## YVZr2 in P3m1
DFT-LDA results
net magnetic moment: 0.28 μB per atom

## Sc2CrAsP in Pnma
DFT (PBE) results
net magnetic moment: 0.00 μB per atom

## quartz-type GaAsO4
DFT (PBE) results
volume: 14.6 Å³ per atom
measured: volume 13.61 Å³/atom (173 K, diffraction)

## zinc-blende InSb
PET-MAD-S 1.6+D3(BJ) (machine-learned potential) results
volume: 34.4 Å³ per atom
measured: volume 33.98 Å³/atom (diffraction)